Simulation summary

* Ca$_8$Ge$_7$SiO$_{24}$ (P-1): r²SCANh ΔH$_f$ -2.55 eV per atom
* Cu$_7$Zn$_4$Ge (Cmmm): r²SCAN+rVV10 crystallographic density D$_x$ 8.77 g/cm³, energy relative to the most stable decomposition products 35 meV atom⁻¹, crystal binding energy relative to isolated atoms 3.36 eV per atom, density of states at the Fermi level 0.22 per eV per atom
* KBi$_5$Nb$_4$O$_{18}$ (Cm): r²SCAN+rVV10 magnetization M 0.00 μ_B/atom
* Nd$_4$O$_4$S$_3$ (Amm2): HSE06 (remark: 4f levels left out) theoretical E$_g$^dir 3.25 eV
* Ga$_{15}$Sn$_8$IrO$_{32}$ (P1), (101) slab: r2SCAN surface formation energy 0.67 J/m^2
* Li$_3$Cd$_3$Sn (R-3m): r2SCAN B$_0$ 44 GPa
* HgBe$_2$S$_3$ (Fdd2): G₀W₀@r²SCAN theoretical E$_g$^G₀W₀ 3.61 eV
* IrAsSe (P2$_1$3): r2SCAN atomic volume 17.8 A^3/atom
* Rb$_3$(SH)S (P2$_1$/c), (130) slab: r²SCAN+rVV10 surface formation energy 0.27 J/m^2
* NbGe (Fm-3m), no spin: r2SCAN atomic volume 18.0 A^3/atom
* cubic barium fluoride (Fm-3m), no spin: r2SCAN atomic volume 19.8 A^3/atom [experiment: BaF2 (Fm-3m): volume 19.86 Å³/atom (diffraction)]
* BaBS$_3$ (P1): r²SCAN+rVV10 atomic volume 25.0 A^3/atom